GGA-PBEsol predicts that Cd₆SSeTe₄ (space group Cm, No. 8) has a VRH shear modulus G of 10.14 GPa, a Hill Young's modulus EH of 26.95 GPa, a ν (Hill average) of 0.329, a longitudinal sound velocity vl (polycrystalline) of 2.658 km/s and a vt (polycrystal) of 1.342 km/s.
SevenNet-l3i5 (machine-learned potential) predicts that BiSnNi₂ (space group P3m1, No. 156) has a VRH shear modulus G of 32.32 GPa, a Hill Young's modulus EH of 87.50 GPa, an elastic stiffness coefficient c11 of 138.2 GPa, an elastic stiffness coefficient c12 of 96.70 GPa, an elastic stiffness coefficient c13 of 74.44 GPa and an elastic stiffness coefficient c33 of 133.4 GPa.
PBEsol+D3(BJ) gives P₂Se₃ (space group P-3m1, No. 164) a VRH shear modulus G of 31.08 GPa, a Hill Young's modulus EH of 79.69 GPa, an elastic stiffness coefficient c11 of 141.7 GPa, an elastic stiffness coefficient c12 of 43.19 GPa, an elastic stiffness coefficient c13 of 29.96 GPa and an elastic stiffness coefficient c33 of 82.10 GPa.
In the lab, FeV (Pm-3m) shows a shear modulus of 65.6 GPa (ultrasonic pulse-echo). PET-OMat-S (machine-learned potential) predicts that FeV (space group Imma, No. 74) has a VRH shear modulus G of 72.01 GPa, a Hill Young's modulus EH of 185.8 GPa, a ν (Hill average) of 0.290, a longitudinal sound velocity vl (polycrystalline) of 5.719 km/s, a vt (polycrystal) of 3.110 km/s and an elastic Debye temperature θD of 452.3 K.